Computed values

SnGeSi2O8 in C2 by DFT (LDA) => calculated band gap 3.34 eV
B3P2As in Cmc2_1 by hybrid DFT (HSE06) => calculated band gap 1.75 eV
anhydrous magnesium sulfate in Cmcm by DFT (r2SCAN) => longest distance from Mg to its first shell of neighbours 2.134 Å
hcp metallic silver, initially HCP by DFT-PBE => density of states within about 0.2 eV of the Fermi level 0.280 states/eV per atom, mean Fermi velocity 13.18 10⁵ m/s
magnesium titanium trioxide in C2/m, ε_biax = +1% in the (001) plane by DFT-PBE => calculated smallest direct gap 2.826 eV; vs lab value: unstrained MgTiO3 (R-3): band gap = 3.7 eV (298 K)
YSc2N3 in P2_1/m by DFT (r2SCAN) => volume 12.5 Å³/atom
SiC3 in R3m, ε_biax = +0.75% in the (0001) plane by DFT-PBEsol => lattice constant a 2.842 Å, lattice constant c 14.01 Å, density 3.260 g/cm³, mean distance to the nearest neighbour 1.645 Å, shortest distance from Si to its first shell of neighbours 1.796 Å, longest distance from Si to its first shell of neighbours 1.889 Å
hcp palladium by PET-MAD-S 1.6 (machine-learned potential) (remark: without LO-TO splitting) => top optical phonon 216 cm-1
Si7C4Ge3 in Imm2, ε_biax = +1.5% in the (001) plane by DFT-PBEsol => density of states within about 0.4 eV of the Fermi level 0.149 states/eV per atom, energy relative to the unstrained cell 4.295 meV/atom, mean in-plane stress, positive in tension 3.215 GPa
Ruddlesden-Popper distrontium titanate in I4/mmm, ε_biax = +1.5% in the (100) plane by DFT-PBEsol => volume 13.7 Å³/atom; vs lab value: unstrained Sr2TiO4 (I4/mmm): volume = 13.58 Å³/atom (diffraction)
polar orthorhombic hafnium(IV) oxide in Pca2_1 by MACE-MPA-0+D3(BJ) (machine-learned potential) => energy relative to the P21/c structure 14.34 meV/atom
RhCu in Cmmm, at 12 GPa by DFT (LDA) => density of states within about 0.2 eV of the Fermi level 1.140 states/eV per atom, mean Fermi velocity 3.769 10⁵ m/s
zinc-blende GeC in F-43m, +1% biaxial strain in the (001) plane by DFT-PBEsol => mean electron mass 0.32 m_e
K2TiTeO6 in Amm2 by DFT (r2SCAN) => energy of formation -2.01 eV/atom
Hf2ZrTiS8, 2D sheet by DFT-PBE => calculated smallest direct gap 0.706 eV
PtAgCu2 in P2/m, +1% biaxial strain in the (001) plane by DFT-PBE => density of states within about 0.2 eV of the Fermi level 0.332 states/eV per atom, mean Fermi velocity 7.525 10⁵ m/s
delta-titanium(III) nitride, uniaxial ε_[001] = +3%, ε⊥ = 0 by DFT-PBE => lowest optical phonon at the zone centre (negative if imaginary) 417.1 cm⁻¹
WCrSi4 in Cmmm, (001) in-plane biaxial strain of +1.6%, no out-of-plane cell relaxation by DFT (LDA) => calculated band gap 0.00 eV
Fe6GaSn in P-6m2, under an applied pressure of 7.5 GPa by DFT-PBE => volume 12.5 Å³/atom
CoPt2Al in P3m1, under an applied pressure of 10 GPa by optB86b-vdW => calculated band gap 0.00 eV
La3MnAl2O9 in P4/mmm by DFT-PBEsol (remark: doubtful: it includes the strain energy of another functional's geometry) => energy of formation -3.25 eV/atom
TaMoGeSi3 in P4mm by DFT (LDA) => energy of formation -0.45 eV/atom
Pt3PdGeSi3 in Pm by DFT (r2SCAN) => shortest distance from Si to its first shell of neighbours 2.409 Å, longest distance from Si to its first shell of neighbours 2.913 Å
B2 TaRu in Pm-3m by DFT-PBEsol => energy of formation -0.24 eV/atom